First-principles data

At the GGA-PBEsol level, LiNaN₂O₆ in R3̄, No. 148 shows an average volume per atom of 11 Å^3/atom.
According to GGA-PBE, cuprite (cuprous oxide) has an average volume per atom of 13 Å^3/atom. Measurements on it find a volume of 12.96 Å³/atom (diffraction).
According to GGA-PBEsol, PbSiGe₁₀ in P1, No. 1 has an average volume per atom of 21 Å^3/atom.
According to GGA-PBE, InAl2GaO6 in R3 has an average volume per atom of 10 Å^3/atom.